According to PET-OMAD-S (machine-learned potential), MnP-type PtSi ((001) in-plane biaxial strain of +3%) has an elastic strain energy of 21.05 meV per atom and a mean biaxial stress (tension positive) of 7.052 GPa. At the r2SCAN level, HfZr2Nb2N5 (space group R3m) (under 8 GPa) shows a unit cell dimension a of 3.158 angstrom, a unit-cell edge length c of 38.62 angstrom, a crystallographic density D_x of 9.212 g/cm3, an average distance from each atom to its closest neighbor of 2.219 angstrom, a shortest Hf–neighbor distance in the first coordination shell of 2.202 angstrom and a distance from hafnium to the furthest atom in its first coordination sphere of 2.229 angstrom. According to PET-OMAD-S (machine-learned potential), Ga2Al2SbAs3 (space group P-4m2) has a VRH shear modulus G of 33.33 GPa, a VRH Young's modulus of 84.18 GPa, an elastic constant C11 of 108.5 GPa, an elastic constant C12 of 23.85 GPa, an elastic constant C13 of 44.38 GPa and an elastic constant C33 of 90.30 GPa. According to HSE06@PBE, MgZn2O3 (space group Cm) (ordered Cm structure with 39% unlike-atom pairs) has a calculated lowest direct bandgap of 3.290 eV. As measured, MgZn2O3 (alloy, P63mc) has a band gap of 3.99 eV (film, optical transmission). At the AM05 level, Ni3Ag3Bi2 (space group Pm) shows a density of states N(E) averaged over approximately E_F ± 0.2 eV of 0.559 states/eV per atom. At the MACE-MPA-0 (machine-learned potential) level, GaSb3As4 (space group R3m) shows a ΔH_f of 0.03 eV/atom. According to SevenNet-l3i5 (machine-learned potential), HfNbTi2O8 (space group Cm) ((100) in-plane biaxial strain of +1.6%) has an elastic strain energy of 4.728 meV per atom and a mean biaxial stress (tension positive) of 3.549 GPa. At the rev-vdW-DF2 level, HfC (space group P63/mmc) (constrained to the HfN lattice) (remark: doubtful) shows a Fermi velocity averaged over the Fermi surface of 4.599 10⁵ m/s. At the SevenNet-0 (machine-learned potential) level, TaVN2 (space group P-6) (+1.5% strain along the [1-100] axis, no transverse cell relaxation) shows an elastic strain energy of 1.904 meV per atom and a uniaxial stress (tension positive) of 3.809 GPa. According to PBEsol, rock-salt NbC (space group Fm-3m) has a ΔH_f of -0.64 eV/atom. In the lab, it shows a formation enthalpy of -33.2 kcal/mol (298 K). At the PBEsol level, In3Ga2AlN6 (space group P3m1) shows a lowest zone-center optical phonon frequency (negative if imaginary) of 51.25 cm⁻¹. At the PBEsol level, dreyerite (BiVO4) shows a static dielectric constant κ of 35.3. In the lab, BiVO4 (monoclinic scheelite) shows a static permittivity of 68 (ceramic, at microwave frequency). According to PBEsol, NaCrO2 (space group C2/m) (under uniaxial strain of -1.5% in the [001] direction) has a net spin moment of 0.00 μ_B/atom. At the PBE0@PBE level, a two-dimensional crystal of Sb2S3 shows a calculated band gap of 1.80 eV. At the r2SCAN level, FePS3 (space group C2/m) (-1.2% biaxial strain in the (001) plane) (remark: not the ground state) shows a calculated band gap of 0.84 eV. According to rev-vdW-DF2, Hf3Zr2N5 (space group Immm) (remark: doubtful: it includes the strain energy of another functional's geometry) has a ΔH_f of -1.97 eV/atom.